Compound; Symmetry; System; measured; Theory; Remark; Calculated energy band gap [eV]
CuSiO3; Pmma; -2.4% biaxial strain in the (001) plane, other dimensions held; unstrained CuSiO3 (dehydrated dioptase, R-3): band gap 3.52 eV (powder, 300 K, UV-VIS reflectance); PBE0; not the ground state; 4.48
C12H12Br4CuN2; P-1; at 2 GPa; -; LDA; -; 0.00
Sc4BiTe3 (scandium bismuth telluride); Pmmm; -; -; HSE06; -; 0.00
Sc3Hf2TaIr6; Cmmm; -; -; LDA; -; 0.00
C3H8ClNO4; P2_1/c; at 1 GPa; -; HSE06+D3; -; 8.33
MnFeGe2; Cmmm; -; -; BEEF-vdW; -; 0.00
C6H6Cl6FeO9Ru2; P-1; at 1 GPa; -; r²SCAN; -; 1.19
Mg2TiO4 (magnesium titanium oxide); Imma; -; -; PBEsol; -; 3.43
BaLa2MgS5; I4/mcm; +2% uniaxial strain along [110]; -; HSE06; -; 2.34
Ba2GaNbO6; P4/mmm; -2.4% uniaxial strain along [100]; -; evGW0@PBEsol; -; 2.75
Se2 Si1; Ibam; -1.5% uniaxial strain along [100]; unstrained Se2 Si1 (phase not stated): band gap 2.4 eV; HSE06+D3; -; 2.92
CuF2; Cmce; -; -; HSE06+D3(BJ); not the ground state; 3.98
Ba-Zn-Bi compound BaZn2Bi2; I4/mmm; -; -; HSE06; -; 0.00
NbP2; C2/m; -; -; HISS; -; 0.00
Hf2 Se4 Te2 V1; P3m1; on the lattice of Mo2VSe4Te2; -; HSE06+D3(BJ); -; 0.00
W6Os7; R-3m; -; -; LDA; -; 0.00
Pb2 S1 Se1; P4/mmm; +1.5% shear strain between [001] and [110]; unstrained PbS0.5Se0.5 (alloy, Fm-3m): band gap 0.33 eV (300 K); r2SCAN+rVV10; -; 0.43
Al4 In1 N2 P3; R3m; -; -; evGW0@r2SCAN; -; 0.94
C15 NbCo2; -; -; band gap 0 eV (MgCu2 type, a metal, no gap); HSE12; -; 0.00
Bi2 O1 Pb5 Se1; P4/mmm; -; -; PBEsol; -; 0.00
Y-Co-Hg compound Y5CoHg4; P4/mmm; at 0.5 GPa; -; r²SCAN; -; 0.00
Ba3Ag2Sb4 (barium silver antimonide); C2/m; +3% shear strain between [001] and [010]; -; HSE06; -; 0.00
chalcopyrite AgInTe2; -; -; band gap 0.96 eV (chalcopyrite); HSE06; -; 0.99
Ti2NbSb (titanium niobium antimonide); Ama2; -; -; HSE06; -; 0.00